Computed values

compound, space group, case, theory, calculated smallest valence-to-conduction band gap at the same k-point [eV], experiment
Al5GaN6 (aluminum gallium nitride), -, "(10-10) film, ~9 Å slab cut parallel to the {11-20} planes of the hexagonal parent structure", optB88-vdW, 2.913, -
trigonal MgZnO2 (magnesium zinc oxide), P3m1, "(11-20) slab, 4.9 Å thick film", HSE06+D3(BJ), 3.757, "MgZnO2 (alloy, P63mc): band gap 4.5 eV (film)"